r2SCAN meta-GGA predicts that PdBi in P6₃/mmc has a volume per atom of 22.6 Å^3/atom. In experiments on it, the volume is 22.04 Å³/atom (diffraction). r2SCAN meta-GGA gives Ba₂MnTeO₆ in Fm-3m a formation enthalpy of -2.32 eV/atom. r2SCAN meta-GGA predicts that Sc2RhSn6 in Cmmm has a volume per atom of 22.9 Å^3/atom. r2SCAN meta-GGA predicts that Ba3Zn8 in Immm has a rigidity modulus of 7 GPa and an E of 20 GPa. r2SCAN meta-GGA gives Ba₃SiS₅ in Pnma a formation enthalpy of -2.03 eV/atom. HSE06 hybrid DFT predicts that BaPt₂P₃ in P2₁/c has a theoretical Eg^dir of 0.87 eV and a theoretical band gap including spin-orbit coupling of 0.46 eV. rev-vdW-DF2 gives B₄COCl₆ in R3m a magnetic moment per atom of 0.00 μ_B/atom. r2SCAN+rVV10 gives monoclinic Na3YCl6 in P21/c a volume per atom of 24.2 Å^3/atom. In the lab, Na3YCl6 (P21/c) shows a volume of 25.23 Å³/atom (293 K, diffraction). HSE06 hybrid DFT predicts that LiHo₃GeS₇ in P6₃ (remark: 4f levels left out) has a theoretical bandgap energy of 3.02 eV. a photovoltaic cell's simulation (drift-diffusion, with HSE06's gap and AMSET on r2SCAN's bands) predicts that SiTe in Cmc2₁ has a power conversion efficiency under 638 nm laser illumination of 20.36 %, a FF (laser, λ = 638 nm) of 75 %, a Jsc/Pin (638 nm laser) of 505 mA/W and an open-circuit voltage (VOC) at a laser wavelength of 638 nm of 0.54 V. r2SCAN+rVV10 predicts that SiSe(210) surface in Pnma has a valence band maximum below the vacuum level of 5.45 eV. r2SCAN meta-GGA predicts that AgBiS2 in R-3m has a rigidity modulus of 18 GPa and an E of 50 GPa.